Compound, Symmetry, Case, Theory, Remark, Result, measured
Au3Cu, Pm-3m, "(111) surface, 11.5 Å film", LDA, doubtful: it includes the strain energy of another functional's geometry, γ_surf 1.27 J m⁻², -
tetragonal Pd8In2Se, P4/mmm, "substitutional tin on the indium site, 25% Sn-doped", rSCAN, -, "near-Fermi-level density of states (DOS, window half-width ≈ 0.4 eV) 0.321 states/eV per atom", -
orthorhombic ordered W0.2Mo0.8(010), Fmmm, film thickness 8.9 Å, PBE, -, WF 4.82 eV, -
orthorhombic indium(I) bromide, Cmcm, -, rev-vdW-DF2, -, V/N 32.2 A^3/atom, volume = 32.67 Å³/atom (diffraction)
anatase iridium oxide(110), I4_1/amd, film thickness 8.2 Å, r2SCAN, -, γ_surf 1.82 J m⁻², -
rhombohedral NaInSe2, R-3m, -, HSE06, -, calculated lowest direct bandgap 2.188 eV, -
tetragonal FeRu, P4/mmm, -, MACE-MPA-0 (machine-learned potential), without LO-TO splitting, highest phonon wavenumber at q = 0 (without LO–TO splitting) 159 cm-1, -
trigonal ordered Hf0.25Zr0.75Se2, P-3m1, -, rev-vdW-DF2, doubtful: it includes the strain energy of another functional's geometry, heat of formation -1.39 eV/atom, -